Computed values

YTaO4 (P-4m2), under an applied pressure of 7.5 GPa | PBEsol | average volume per atom: 10.8 A^3/atom [experimental value: YTaO4 (P2/c) at ambient pressure: volume = 12.22 Å³/atom (diffraction)]
Be3MgO4 (Pm) | MACE-MPA-0 (machine-learned potential) | average volume per atom: 8.3 A^3/atom
Ta2CrC3 (Immm) | SevenNet-0 (machine-learned potential) | average volume per atom: 10.6 A^3/atom
CuCdGaO3 (P3m1), under an applied pressure of 8 GPa | AM05+U | average volume per atom: 10.4 A^3/atom